Calculated properties

1. beta-NaFeO2-type LiGaS₂, at the r2SCAN geometry: r²SCAN0 theoretical lowest direct bandgap 5.26 eV [experimental value: band gap = 4.15 eV (orthorhombic Pna21, single crystal, optical absorption)]
2. ZnTe (F-43m): BLYP longitudinal acoustic velocity (vL) 3.54 km/s, transverse acoustic velocity 2.03 km/s, Debye characteristic temperature 211 K [experimental value: longitudinal speed of sound = 3.8 km/s (298 K), Debye temperature = 223 K (zincblende, from elastic constants, low-temperature limit)]